With HSE06 hybrid DFT, we obtain for KY(SO4)2 (R32) a calculated E_gap of 7.42 eV.

With r2SCAN meta-GGA, we obtain for the manganese rhodium arsenide MnRhAs (Pnma, orthorhombic) a highest magnetic moment on any atom of 3.91 μB, a magnetization of 0.97 T, an absolute value of the spin polarization at E_F of 12 % and an energy of the lowest non-ferromagnetic order relative to the ferromagnetic state of 29 meV per magnetic atom. As measured, MnRhAs (hexagonal Fe2P-type, P-62m) has an ordered moment of 3.55 μB (for Mn, 6 K, neutron diffraction).

With r2SCAN meta-GGA, we obtain for C11b AlCr2 (I4/mmm, tetragonal) (spin polarization neglected) a crystal density of 5.87 g/cm3, an E_coh per atom of 3.49 eV/atom and an electronic DOS g(E_F) of 0.86 per eV per atom. Experiment gives AlCr2 (I4/mmm) a density of 5.633 g/cm³ (X-ray).

Calculations on the osmium rhenium oxide OsReO4 (P2_12_12, orthorhombic) with r2SCAN meta-GGA yield a net magnetic moment μ of 0.00 μB per atom.

With r2SCANh, we obtain for NaCl-type BaO a calculated E_gap of 3.11 eV. In the lab, it shows a band gap of 4.0 eV (rocksalt).

Calculations on the rhodium iridium oxide RhIrO4 (Cmmm, orthorhombic) with r2SCAN meta-GGA yield a heat of formation of -0.98 eV/atom.

With r2SCAN meta-GGA, we obtain for the silver scandium sulfide AgScS2 (R3m, rhombohedral) a calculated E_gap of 1.54 eV.

With r2SCAN+U, we obtain for CFeO3 (C2/c, monoclinic) a calculated E_gap of 3.08 eV.

With HSE06 hybrid DFT, we obtain for Li7NOTe (Ima2, orthorhombic) a calculated E_gap of 3.75 eV.

With r2SCANh, we obtain for the sodium lanthanum sulfide NaLaS2 (I4_1/amd, tetragonal) a calculated E_gap of 3.34 eV.

Calculations on the bismuth gold sulfide BiAu3S3 (R3c, rhombohedral) with HSE06 hybrid DFT yield a calculated minimum direct energy gap of 2.04 eV.

With DFT (PBE), we obtain for the Sc-Fe-Co compound Sc4Fe5Co3 (P2, monoclinic) a heat of formation of -0.32 eV/atom.